Computed values

According to HSE06, the lanthanum carbide LaC [C2/m, No. 12] has a calculated bandgap of 0.00 eV. At the HSE06 level, the cerium platinum hydride CePtH5 [Imm2, No. 44] shows a calculated bandgap of 0.23 eV. According to HSE06, the thallium lanthanum uranium sulfide Tl3La3US8 [R-3m, No. 166] has a calculated bandgap of 2.42 eV. According to r2SCAN, the Ce-Mg-Pd compound CeMgPd [P-62m, No. 189] has a calculated bandgap of 0.00 eV. According to r2SCAN+rVV10, C22H12N4 [P-1, No. 2] has a calculated bandgap of 0.57 eV. At the HSE06 level, Ag3AsF6Cl2 [C2/m, No. 12] shows a calculated bandgap of 3.29 eV. According to HSE06, FrOsCl6 [C2/c] has a calculated bandgap of 2.25 eV. At the HSE06 level, defect stannite zinc indium selenide [I-42m, No. 121] shows a calculated bandgap of 1.81 eV. In experiments on ZnIn2Se4 (I-42m), the band gap is 1.82 eV (film, 293 K, optical absorption). According to HSE06, the silver copper iridium chloride AgCu2IrCl8 [P-1, No. 2] has a calculated bandgap of 0.46 eV. According to GW (G₀W₀@r2SCAN), titanium oxysulfate [Pnma, No. 62] has a calculated bandgap of 4.40 eV. At the HSE06 level, Cs3B12H12Cl [R-3m, No. 166] shows a calculated bandgap of 6.37 eV. According to r2SCAN, the Ti-Ag-Zn compound Ti2AgZn3 [P4/mmm, No. 123] has a calculated bandgap of 0.00 eV. According to HSE06, Sn2CuTeS3 [R-3m, No. 166] has a calculated bandgap of 0.47 eV. According to HSE06, the cesium platinum hydride Cs3PtH5 [P4/mbm, No. 127] has a calculated bandgap of 3.05 eV. According to HSE06, Sc3BC3 [P4/mmm] has a calculated bandgap of 0.00 eV. According to r2SCAN+U, Cs2CrP3O10 [P21/c] has a calculated bandgap of 3.64 eV. At the r2SCAN level, the Ba-Ag-Ga compound BaAg2Ga [R-3m, No. 166] shows a calculated bandgap of 0.00 eV. At the HSE06 level, the titanium vanadium selenide TiVSe4 [C2/m, No. 12] shows a calculated bandgap of 0.00 eV. According to HSE06, RbNdP4O12 [P21/c] (remark: 4f levels left out) has a calculated bandgap of 7.47 eV. According to r2SCAN, the V-Rh-Ir compound VRhIr [Cmcm, No. 63] has a calculated bandgap of 0.00 eV. According to HSE06, Cs2CeTb2Se6 [C2/m] (remark: 4f levels left out) has a calculated bandgap of 2.08 eV. According to HSE06, the rubidium neodymium thulium oxide Rb3NdTm2O6 [C2/m, No. 12] (remark: 4f levels left out) has a calculated bandgap of 4.98 eV. At the HSE06 level, antimony thiophosphate [P21/m, No. 11] shows a calculated bandgap of 2.01 eV. At the HSE06 level, PaRbSe2Cl [P21/m, No. 11] shows a calculated bandgap of 2.34 eV. At the HSE06 level, LaCoNiAs2 [I-4m2] shows a calculated bandgap of 0.00 eV. According to HSE06, the lithium scandium neptunium sulfide Li2ScNpS4 [P2/m, No. 10] has a calculated bandgap of 0.72 eV. At the r2SCAN level, the Ba-La-Mg-Rh compound BaLaMg2Rh [P4/mmm, No. 123] shows a calculated bandgap of 0.00 eV. At the r2SCAN level, LiSbS2 [R-3] shows a calculated bandgap of 1.56 eV. At the r2SCAN+rVV10 level, the calcium bismuth bromide Ca3BiBr3 [Pm-3m, No. 221] shows a calculated bandgap of 1.91 eV. At the HSE06 level, GaSiTe3 [P-31m] shows a calculated bandgap of 0.62 eV. According to HSE06, SrCaZnAs2 [Cmc21] has a calculated bandgap of 1.32 eV. According to r2SCAN+U, the lithium manganese tungsten oxide Li2MnWO6 [R3, No. 146] has a calculated bandgap of 1.79 eV.